{"formula": "CaF2", "sg": "Fm-3m", "xc": "DFT (PBE)", "average volume per atom [Å3/atom]": 14, "lab value": "volume 13.59 Å³/atom (298 K, diffraction)"}
{"formula": "orpiment (arsenic trisulfide)", "sg": "P21/c", "xc": "revTPSS", "average volume per atom [Å3/atom]": 24, "lab value": "volume 23.38 Å³/atom (diffraction)"}
{"formula": "face-centered cubic strontium", "xc": "DFT (r2SCAN)", "average volume per atom [Å3/atom]": 57, "lab value": "volume 56.32 Å³/atom (diffraction)"}
{"formula": "rhodium germanide (RhGe)", "sg": "Pnma", "xc": "optB86b-vdW", "average volume per atom [Å3/atom]": 15, "lab value": "volume 15.01 Å³/atom (diffraction)"}
{"formula": "alpha-manganese(II,III) oxide", "xc": "AM05", "average volume per atom [Å3/atom]": 11, "lab value": "volume 11.22 Å³/atom (diffraction)"}
{"formula": "CsDyZnTe3", "sg": "Cmcm", "xc": "BLYP", "average volume per atom [Å3/atom]": 41, "lab value": "volume 35.46 Å³/atom (153 K, diffraction)"}
{"formula": "B2 LaMg", "sg": "Pm-3m", "xc": "r2SCAN+rVV10", "average volume per atom [Å3/atom]": 31, "lab value": "volume 31.17 Å³/atom (diffraction)"}
{"formula": "Zn2Mo3O8", "sg": "P63mc", "xc": "DFT (PBE)", "average volume per atom [Å3/atom]": 11, "lab value": "volume 11.00 Å³/atom (18 K, diffraction)"}